DFT results

Formula; Space group; Case; measured; Method; Remark; top zone-centre optical mode [cm-1]
wurtzite InSb; P63mc; +1.5% shear strain between [0001] and [11-20]; unstrained InSb (zincblende, F-43m): highest zone-centre phonon 179.6 cm⁻¹ (300 K, polarized micro-Raman); PBE+D3(BJ); without LO-TO splitting; 177
tetragonal PbTi2SnO6; P4/mmm; -; -; PET-OMat-S (machine-learned potential); without LO-TO splitting; 674
monoclinic NaHgAsS3; Cc; -; -; PET-MAD-S 1.6 (machine-learned potential); without LO-TO splitting; 362
cubic perovskite CsCaCl3; -; -; -; DFT (r2SCAN); without LO-TO splitting; 270
orthorhombic Ru3PtPdNi; Pmm2; -; -; PET-OMat-S (machine-learned potential); without LO-TO splitting; 211
trigonal Na2PdC2; P-3m1; +1% biaxial strain in the (0001) plane; unstrained Na2PdC2 (P-3m1): highest zone-centre phonon 1862 cm⁻¹ (powder, Raman); DFT (PBEsol); without LO-TO splitting; 1843
tetragonal HfZr3S8; P-42m; -; -; SevenNet-0 (machine-learned potential); without LO-TO splitting; 338
MoSTe; -; 2D sheet, +2% biaxial strain in its plane; -; DFT (PBE); without LO-TO splitting; 392